Q: What does r²SCAN give for NaSnS2 (No. 166)?
A: The calculated bandgap is 0.00 eV.

Q: What does r2SCAN+rVV10 give for Ba2ZnI2Cl4 (No. 42)?
A: The calculated bandgap is 3.11 eV.

Task: estimate the HSE result for In2ZrOF4 (Pnma).
Answer: calculated bandgap 2.89 eV

Task: estimate the r²SCAN result for SrTh(PO4)2 (No. 2).
Answer: calculated bandgap 5.16 eV

Q: What does HSE give for SiB3N3H4 (P21/c)?
A: The calculated bandgap is 5.56 eV.

Q: What does HSE give for Cu2Al3TaS8 (R-3m)?
A: The calculated bandgap is 0.77 eV.

Q: What does HSE give for AuScS2 (No. 194)?
A: The calculated bandgap is 1.96 eV.

Task: estimate the HSE result for SrZrN2 (No. 129).
Answer: calculated bandgap 2.31 eV

Task: estimate the HSE result for GaSe (No. 58).
Answer: calculated bandgap 1.85 eV
As measured, GaSe (hexagonal) has a band gap of 2.1 eV (300 K, direct).

Q: What does HSE give for SnAs2S (No. 31)?
A: The calculated bandgap is 0.85 eV.

Q: What does r²SCAN give for BC (F-43m)?
A: The calculated bandgap is 0.00 eV.

Q: What does HSE give for LiHg3S3I (R3m)?
A: The calculated bandgap is 1.35 eV.

Task: estimate the HSE result for β-Mg3As2 (P-3m1).
Answer: calculated bandgap 1.52 eV
In the lab, Mg3As2 (cubic, Ia-3) shows a band gap of 2.6 eV.

Q: What does HSE06+D3 give for Ta2O5 (No. 12)?
A: The calculated bandgap is 3.86 eV.
As measured, Ta2O5 (phase not stated) has a band gap of 3.85 eV (crystalline).

Q: What does GGA-PBE give for Hf3CdC (No. 221)?
A: The calculated bandgap is 0.00 eV.

Task: estimate the r2SCAN+rVV10 result for CsPbF3 (Amm2).
Answer: calculated bandgap 4.13 eV

Task: estimate the DD-r2SCANH with spin-orbit coupling result for LiBiO2 (No. 15).
Answer: calculated bandgap 4.12 eV

Q: What does evGW0 give for alpha-TeO2 (P41212)?
A: The calculated bandgap is 4.51 eV.
Measurements on TeO2 (P41212) find an optical gap of 3.69 eV (from a Tauc plot for an indirect gap, at room temperature, by diffuse reflectance, on a powder).

Task: estimate the DD-r2SCANH with spin-orbit coupling result for CsAg2PS4 (No. 5).
Answer: calculated bandgap 3.37 eV

Q: What does HSE give for BaGaSbO (No. 31)?
A: The calculated bandgap is 1.60 eV.

Q: What does DD-r2SCANH give for BeScON (No. 156)?
A: The calculated bandgap is 4.39 eV.

Task: estimate the r²SCAN result for Sr3Pb5TeBr14 (No. 44).
Answer: calculated bandgap 2.32 eV

Task: estimate the r²SCAN result for CoNi4Ga6 (P4/mmm).
Answer: calculated bandgap 0.00 eV

Task: estimate the r2SCAN+D4 result for TeCl (No. 12).
Answer: calculated bandgap 1.05 eV

Q: What does r²SCAN give for Y2Ru3Si5 (Ibam)?
A: The calculated bandgap is 0.00 eV.

Task: estimate the HSE06+D3 result for K5P3S8 (No. 1).
Answer: calculated bandgap 3.78 eV

Task: estimate the HSE result for Al2S3 (No. 167).
Answer: calculated bandgap 3.38 eV
In the lab, Al2S3 (α, P61) shows a band gap of 4.1 eV (300 K).

Task: estimate the r2SCAN+rVV10 result for K2Al2As2O7 (No. 143).
Answer: calculated bandgap 4.46 eV

Task: estimate the r2SCAN+rVV10 result for TiGePo (P4/nmm).
Answer: calculated bandgap 0.00 eV

Task: estimate the an optimally tuned hybrid with spin-orbit coupling result for Ba4SnS4F4 (No. 121).
Answer: calculated bandgap 4.76 eV

Task: estimate the r2SCAN+rVV10 result for KNb2Cl11 (No. 2).
Answer: calculated bandgap 2.34 eV

Q: What does DD-r2SCANH with spin-orbit coupling give for TlSrPS4 (No. 62)?
A: The calculated bandgap is 3.30 eV.